Computed values

* La2MgSnTe6 (Pmm2, no. 25): r2SCAN+rVV10 V/N 32.3 Å³/atom
* VWO4 (Cmmm, no. 65): r2SCAN+U calculated direct gap Eg^dir 0.85 eV
* CeCoC (P21/c, no. 14): r²SCAN ρ_calc 7.95 g cm⁻³, formation energy with respect to competing phases 76 meV atom⁻¹, cohesive energy (E_coh) 5.64 eV atom⁻¹, density of states at the Fermi energy 0.64 per eV per atom
* LiV7As8 (C2/m), (20-1) surface: r²SCAN E_surf 1.26 J/m2
* SrLaFeTiSiN3 (P4/nmm, no. 129): PBEsol elastic shear modulus 54 GPa, Young modulus 145 GPa
* Li6Ni2MnSc2VMo4O16 (P222): HSE06 (remark: the magnetic order is undecided) largest local moment 4.14 μB, saturation magnetization 0.07 T, energy of the lowest non-ferromagnetic order relative to the ferromagnetic state -181 meV per magnetic atom
* TiAu6 (P21/m, no. 11): r²SCAN net magnetic moment μ 0.00 Bohr magnetons per atom
* GeRu2O6 (Immm): r²SCAN formation enthalpy -1.13 eV atom⁻¹
* NbCrAs2 (P-3m1, no. 164), (10-10) face: r²SCAN work function 4.94 eV
* EuNi3N3 (C2/c, no. 15): r²SCAN ρ_calc 6.97 g cm⁻³, formation energy with respect to competing phases 195 meV atom⁻¹, cohesive energy (E_coh) 4.52 eV atom⁻¹, density of states at the Fermi energy 0.53 per eV per atom
* Ga3TiO6 (C2/m): r2SCAN+U net magnetic moment μ 0.00 Bohr magnetons per atom
* Cu3GeSi2O9 (P-1): r2SCAN+U ρ_calc 3.19 g cm⁻³, formation energy with respect to competing phases 40 meV atom⁻¹
* CaSc2Si2 (P4/mbm, no. 127): r²SCAN V/N 21.6 Å³/atom
* BaTiP2 (P-3m1, no. 164): r²SCAN ρ_calc 4.41 g cm⁻³, formation energy with respect to competing phases 306 meV atom⁻¹, cohesive energy (E_coh) 4.35 eV atom⁻¹, density of states at the Fermi energy 0.21 per eV per atom
* Na2NiBr4 (Pbam, no. 55): r²SCAN ρ_calc 3.98 g cm⁻³, formation energy with respect to competing phases 51 meV atom⁻¹, cohesive energy (E_coh) 3.02 eV atom⁻¹
* Mo2CoSn (P3, no. 143): r²SCAN ρ_calc 8.07 g cm⁻³, formation energy with respect to competing phases 84 meV atom⁻¹, cohesive energy (E_coh) 4.73 eV atom⁻¹, density of states at the Fermi energy 0.52 per eV per atom
* BiBeNiO4 (Pnma, no. 62): r2SCAN+U net magnetic moment μ 0.14 Bohr magnetons per atom
* Ca2AlVO6 (Cc): HSE06 calculated direct gap Eg^dir 2.74 eV
* Mo4CrFe3Pt8 (P4/mmm, no. 123): r²SCAN formation enthalpy -0.33 eV atom⁻¹
* Mg6Ti2O9 (C2/m, no. 12): r2SCAN+U largest local moment 0.65 μB, saturation magnetization 0.00 T, energy of the lowest non-ferromagnetic order relative to the ferromagnetic state -123 meV per magnetic atom
* FeSe2 (I-42d, no. 122): r²SCAN formation enthalpy -0.09 eV atom⁻¹ [observed: FeSe2 (Pnnm): formation enthalpy -109 kJ/mol (give or take 0.052, at 298 K)]
* Li5CuSb2O8 (P-1): a learned potential, on a structure that the potential relaxed and DFT didn't V_MLIP (MLIP-relaxed geometry, not DFT-relaxed) 10.10 Å³/atom, formation energy from a machine-learning potential on its own relaxed structure without DFT relaxation -1.896 eV atom⁻¹, ΔE_MLIP vs. competing phases (MLIP-relaxed, not DFT-relaxed) 57 meV atom⁻¹
* Cr2IrSe5 (C2/c, no. 15): r2SCAN+rVV10 net magnetic moment μ 0.63 Bohr magnetons per atom
* Lu2Zn2O5 (Pnma, no. 62): r²SCAN ρ_calc 8.52 g cm⁻³, formation energy with respect to competing phases 112 meV atom⁻¹, cohesive energy (E_coh) 5.63 eV atom⁻¹
* ordered ZnTe0.5S0.5 (Cm, no. 8): HSE06 calculated energy band gap 2.11 eV [observed: ZnTe0.5S0.5 (alloy): band gap 2.36 eV]
* Ta3CoB4 (P-6m2, no. 187): r²SCAN V/N 11.1 Å³/atom
* La3CuS5 (P63cm, no. 185): rev-vdW-DF2 ρ_calc 5.23 g cm⁻³, formation energy with respect to competing phases 25 meV atom⁻¹
* LaAlZrO5 (Pbam): r²SCAN calculated energy band gap 3.69 eV
* Fe2ZnGa4 (I4/mmm, no. 139): r²SCAN net magnetic moment μ 0.00 Bohr magnetons per atom
* YAg2O4 (C2/c): r²SCAN ρ_calc 6.96 g cm⁻³, formation energy with respect to competing phases -22 meV atom⁻¹, cohesive energy (E_coh) 4.54 eV atom⁻¹
* ScIrS3 (C2/m, no. 12): r2SCAN+rVV10 V/N 19.1 Å³/atom
* Ni3TiO5 (Cm): r2SCAN+U largest local moment 1.67 μB, saturation magnetization 0.00 T, energy of the lowest non-ferromagnetic order relative to the ferromagnetic state -51.2 meV per magnetic atom